Calculations on TaMo₆ (space group I4/mmm, no. 139) with SevenNet-0 (machine-learned potential) yield a mean atomic volume of 16 Å3/atom.
Calculations on Hf₂Au₂In (space group P4₂/mnm, no. 136) with HSE06 yield a mean atomic volume of 20 Å3/atom.
With PBEsol, we obtain for CaYPt₂ (space group P4/mmm, no. 123) a mean atomic volume of 21 Å3/atom.
In experiments on VOF3 (P21/c), the volume is 13.02 Å³/atom (183 K, diffraction). With r²SCAN+D3(BJ), we obtain for VOF₃ (vanadium(V) oxyfluoride) (space group P2₁/c, no. 14) a mean atomic volume of 13 Å3/atom.
Calculations on Fr₂Ni₃S₄ (space group Fmmm, no. 69) with r²SCAN yield a mean atomic volume of 26 Å3/atom.
Calculations on Pd₆Al (space group R3̄, no. 148) with PBEsol yield a mean atomic volume of 14 Å3/atom.
With PET-MAD-S 1.6 (machine-learned potential), we obtain for Nb₁₂BiSb₃ (space group Fm3̄, no. 202) a mean atomic volume of 19 Å3/atom.
With MACE-MPA-0 (machine-learned potential), we obtain for AlO (space group Immm) a mean atomic volume of 13 Å3/atom.